potarite (PdHg) (P4/mmm): calculated and measured properties

### Density
| source | value | notes |
|---|---|---|
| PBE | 14.06 g/cm³ | calculated |
| PBEsol | 14.93 g/cm³ | calculated |
| r2SCAN+rVV10 | 14.85 g/cm³ | calculated |
| LDA | 15.45 g/cm³ | calculated |
| r²SCAN | 14.57 g/cm³ | calculated |
| measured | 15.03 g/cm³ | potarite, calculated from X-ray cell |
| measured | 15.09 g/cm³ | potarite, tetragonal, from X-ray cell |

### Volume
| source | value | notes |
|---|---|---|
| MACE-MPA-0 (machine-learned potential) | 18.04 Å³/atom | calculated |
| r²SCAN | 17.53 Å³/atom | calculated |
| mBEEF | 17.4 Å³/atom | calculated |
| SevenNet-0 (machine-learned potential) | 18.25 Å³/atom | calculated |
| WC | 17.16 Å³/atom | calculated |
| AM05 | 16.8 Å³/atom | calculated |
| r2SCAN+rVV10 | 17.17 Å³/atom | calculated |
| PET-OMAD-S (machine-learned potential) | 16.91 Å³/atom | calculated |
| PBE | 18.13 Å³/atom | calculated |
| PET-OMat-S (machine-learned potential) | 18.1 Å³/atom | calculated |
| PBEsol | 17.07 Å³/atom | calculated |
| LDA | 16.44 Å³/atom | calculated |
| measured | 16.95 Å³/atom | diffraction |
| measured | 16.91 Å³/atom | diffraction |